| Formula | Symmetry | Case | Method | Atomic volume [Å³/atom] | experiment |
|---|---|---|---|---|---|
| hexagonal K5NaSe3 | P-62m | - | PET-OMAD-S (machine-learned potential) | 35.5 | - |
| SnSi5C6 | Cm | - | PBEsol | 11.2 | - |
| orthorhombic MgSb2 | Amm2 | - | LDA | 25.5 | - |
| orthorhombic lanthanum tantalate | - | +0.5% isotropic strain within the (001) plane | LDA | 13.2 | unstrained LaTaO4 (Cmc21): volume = 13.70 Å³/atom (diffraction) |